First-principles data

SrMgAu$_2$Si$_2$ [P$\bar{3}$m1, no. 164] by HSE (remark: without LO-TO splitting) → highest zone-center phonon 280 cm-1
Cd$_5$S$_2$SeTe$_2$ [I$\bar{4}$m2, no. 119] by r²SCAN (remark: without LO-TO splitting) → highest zone-center phonon 259 cm-1
AgPbTeF [P4/nmm, no. 129], at 6 GPa by GGA-PBEsol (remark: without LO-TO splitting) → highest zone-center phonon 252 cm-1
ZrCu$_2$Ni$_2$Ga [Imm2, no. 44], +1% biaxial strain in the (001) plane by GGA-PBEsol (remark: without LO-TO splitting) → highest zone-center phonon 370 cm-1
TiAgCu$_4$ [F$\bar{4}$3m, no. 216] by GGA-PBEsol (remark: without LO-TO splitting) → highest zone-center phonon 367 cm-1
BeZn$_3$Te$_4$ [I$\bar{4}$2m, no. 121], +2% biaxial strain in the (001) plane, other dimensions held by r²SCAN (remark: without LO-TO splitting) → highest zone-center phonon 399 cm-1
BaCrNiAs$_2$ [I$\bar{4}$m2, no. 119] by PET-OMat-S (machine-learned potential) (remark: without LO-TO splitting) → highest zone-center phonon 277 cm-1
Sb$_3$GaP$_4$ [P3m1, no. 156] by LDA (remark: doubtful: it relaxed to a cell whose proportions differ from the given one's by over 8%; without LO-TO splitting) → highest zone-center phonon 401 cm-1
MgHfZn [P4/nmm] by N12 (remark: without LO-TO splitting) → highest zone-center phonon 260 cm-1
RbBaAgVSe$_4$ [I$\bar{4}$, no. 82] by PET-OMat-S (machine-learned potential) (remark: without LO-TO splitting) → highest zone-center phonon 310 cm-1
In$_5$P$_2$AsBi$_2$ [R3m, no. 160], on the lattice of In5P2AsSb2 by r²SCAN (remark: without LO-TO splitting) → highest zone-center phonon 324 cm-1
Pb$_4$Zr$_3$O$_{10}$ [I4/mmm, no. 139] by GGA-PBEsol (remark: without LO-TO splitting) → highest zone-center phonon 730 cm-1
TiCu3 [Fm-3m] by HSE12s (remark: without LO-TO splitting) → highest zone-center phonon 267 cm-1
Ta4Mo3 [P6/mmm] by SevenNet-l3i5 (machine-learned potential) (remark: without LO-TO splitting) → highest zone-center phonon 267 cm-1
IrPtCuGa [F$\bar{4}$3m, no. 216] by PET-OMAD-S (machine-learned potential) (remark: without LO-TO splitting) → highest zone-center phonon 206 cm-1
ZrRuTe [F-43m], +0.8% uniaxial strain along [111] by PET-OMat-S (machine-learned potential) (remark: without LO-TO splitting) → highest zone-center phonon 203 cm-1
CsAcSe$_2$ [P6$_3$/mmc, no. 194], +1.6% biaxial strain in the (11-20) plane, other dimensions held by GGA-PBEsol (remark: without LO-TO splitting) → highest zone-center phonon 160 cm-1
Cs6B2AsP3 [P1] by GGA-PBEsol (remark: without LO-TO splitting) → highest zone-center phonon 1111 cm-1
Ti$_3$Pt$_4$ [I4/mmm, no. 139] by PET-MAD-S 1.6 (machine-learned potential) (remark: without LO-TO splitting) → highest zone-center phonon 249 cm-1
TiTa$_7$ [P4/mmm, no. 123] by PET-OMat-S (machine-learned potential) (remark: without LO-TO splitting) → highest zone-center phonon 194 cm-1
FrRb$_3$Br$_4$ [Cmmm, no. 65] by GGA-PBEsol (remark: without LO-TO splitting) → highest zone-center phonon 92 cm-1
Fe$_2$Zn$_3$ [P$\bar{3}$m1, no. 164] by r²SCAN (remark: without LO-TO splitting) → highest zone-center phonon 279 cm-1
YCuGe [P6$_3$mc, no. 186] by r²SCAN (remark: doubtful; without LO-TO splitting) → highest zone-center phonon 241 cm-1
Hf2InN [R-3m] by SOGGA (remark: without LO-TO splitting) → highest zone-center phonon 556 cm-1
FePd [I41/amd], +1% biaxial strain in the (001) plane by GGA-PBEsol (remark: without LO-TO splitting) → highest zone-center phonon 228 cm-1
ScAgSe2 [P-3m1] by r²SCAN (remark: without LO-TO splitting) → highest zone-center phonon 268 cm-1
Zr$_2$PtS$_3$Se$_3$ [P3m1, no. 156] by rVV10 (remark: without LO-TO splitting) → highest zone-center phonon 312 cm-1
SO$_2$ [C2/c, no. 15] by r2SCAN+D3(BJ) (remark: without LO-TO splitting) → highest zone-center phonon 914 cm-1 [measured: SO2 (Aea2): highest zone-centre phonon = 1322 cm⁻¹ (infrared absorption)]
4H-SnS2 [P63mc] by PET-OMAD-S+D3(BJ) (machine-learned potential) (remark: doubtful: it relaxed to a cell whose proportions differ from the given one's by over 8%; without LO-TO splitting) → highest zone-center phonon 354 cm-1 [measured: SnS2 (P-3m1): highest zone-centre phonon = 339 cm⁻¹ (single crystal, room-temperature far-infrared reflectivity)]
PbLa2SnO6 [R3] by LDA (remark: without LO-TO splitting) → highest zone-center phonon 561 cm-1
Pd$_3$Si$_2$ [R$\bar{3}$m, no. 166], -1.2% biaxial strain in the (0001) plane by MACE-MPA-0 (machine-learned potential) (remark: without LO-TO splitting) → highest zone-center phonon 333 cm-1
InGa3SbAs3 [Pm] by GGA-PBEsol (remark: without LO-TO splitting) → highest zone-center phonon 254 cm-1